Simulation summary

Formula & Symmetry & System & Functional & Remark & Result & measured \\
\hline
CrB-type NbB & Cmcm & - & rVV10 & - & energy of formation -0.73 eV/atom & - \\
rock-salt SrTe & Fm-3m & - & r2SCAN+D3 & - & elastic constant C33 88.8 GPa; elastic constant C44 16.4 GPa; elastic constant C66 16.4 GPa & - \\
γ-WBi$_2$O$_6$ & - & - & revPBE+D3 & - & volume 13.8 Å³/atom & volume = 13.55 Å³/atom (diffraction) \\
half-Heusler NiMnSb & - & - & LDA & - & net moment 1.33 μB/atom & saturation moment per atom = 1.317 μB (half-Heusler, MgAgAs-type C1b, single crystal, 2 K, SQUID-VSM magnetometry) \\
tetragonal BaC$_2$ & - & - & r2SCAN & - & lattice constant c 7.244 Å & a = 4.41, c = 7.07 Å (CaC2 type) \\
heazlewoodite (Ni$_3$S$_2$) & - & - & B3LYP & - & volume 13.9 Å³/atom & volume = 13.60 Å³/atom (diffraction) \\
Fe3Si & Fm-3m & - & LAK & - & energy of formation -0.03 eV/atom & formation enthalpy = -94.13 kJ/mol \\
Dy$_2$Ba$_3$P$_4$S$_{16}$ & Pbcn & - & rVV10 & - & lattice constant a 19.220 Å; lattice constant b 10.305 Å; lattice constant c 12.696 Å & a = 19.112, b = 10.265, c = 12.602 Å (293 K, diffraction, on the paper's own axes) \\
iridarsenite (IrAs$_2$) & P2$_1$/c & r2SCAN-optimized structure & G0W0 from HSE06 & - & computed band gap 1.36 eV & optical gap = 1.0 eV (300 K, direct, approximate) \\
defect chalcopyrite HgGa2Se4 & I-4 & - & r2SCAN & - & lattice constant a 5.812 Å; lattice constant c 10.838 Å & a = 5.715, c = 10.78 Å (defect chalcopyrite, 298 K) \\
rhombohedral perovskite CsGeCl$_3$ & - & - & B3LYP & it relaxed far from the starting structure & volume 38.3 Å³/atom & - \\
TbN & Fm-3m & - & BEEF-vdW & 4f levels left out & computed least direct gap 0.42 eV & - \\